Calculated properties

When cubic Cu2O (#224) is calculated with r2SCAN+D4, the volume is 13 Å³/atom. Measurements on it find a volume of 12.97 Å³/atom (diffraction). When tetragonal GaAgPt2 (#123) is calculated with DFT-HSE06, the volume is 15 Å³/atom. When trigonal Ca3Se2Te (#164) (at a pressure of 1 GPa) is calculated with PET-OMAD-S (machine-learned potential), the volume is 27 Å³/atom. When NiTa7 (P4/mmm) is calculated with r2SCAN+rVV10, the volume is 17 Å³/atom. We ran PET-OMat-S (machine-learned potential) on orthorhombic GaInMo2O8 (#44) and found that its volume is 12 Å³/atom. We ran DFT-HSE06 on cubic GaSb and found that its volume is 29 Å³/atom. We ran Stillinger-Weber (force field) on tetragonal ZnHg2Cd2S5 (#119) (biaxial ε∥ = -0.5%, (001) plane) and found that its volume is 24 Å³/atom. We ran vdW-DF-cx on cubic GaNaH4 (#216) and found that its volume is 14 Å³/atom. Measurements on GaNaH4 (Cmcm) find a volume of 13.32 Å³/atom (diffraction).